Simulation summary

When SrTiO3 (Pm-3m) is measured, the band gap is 3.26 eV (an indirect gap, at a low temperature, by optical absorption, on a single crystal). Calculations on SrTiO3 [R3c, #161] with hybrid DFT (HSE06) yield a calculated band gap of 3.63 eV. With hybrid DFT (HSE06), we obtain for Al3TaO7 [C2221, #20] a calculated band gap of 4.46 eV. Calculations on GaAlAsSb [P3m1, #156] ((0001)-plane biaxial strain: -1.2%) with DFT (r2SCAN) yield a calculated band gap of 0.75 eV. Calculations on LaScGe2 [Amm2, #38] with WC yield a calculated band gap of 0.00 eV. Calculations on LaSc2NSe2 [P-3m1, #164] with hybrid DFT (HSE06) yield a calculated band gap of 0.00 eV. With DFT (PBEsol), we obtain for BaSrO4 [Pmmm, #47] (SL with (m, n) = (1, 1)) a calculated band gap of 1.67 eV. Calculations on TaNb3V4Al4 [Pmm2] (-0.5% biaxial strain in the (001) plane) with hybrid DFT (HSE06) yield a calculated band gap of 0.00 eV. With DFT (r2SCAN), we obtain for Ba2Rh2Si3Ge3 [C2, #5] (uniaxial [001] strain of -2.25%, laterally clamped) a calculated band gap of 0.00 eV. With r²SCAN+D3(BJ), we obtain for RbKCdO2 [I4mm, #107] a calculated band gap of 2.10 eV. With DFT (r2SCAN), we obtain for MoWO6 [Cmm2, #35] a calculated band gap of 1.52 eV. Calculations on BeAl2Te3Se [P1, #1] (uniaxial [100] strain of +3%, laterally clamped) with DFT (PBEsol) yield a calculated band gap of 1.59 eV. Calculations on SnHfSi2O8 [Cmmm] (on the lattice of SnGeSi2O8) with hybrid DFT (HSE06) yield a calculated band gap of 5.46 eV.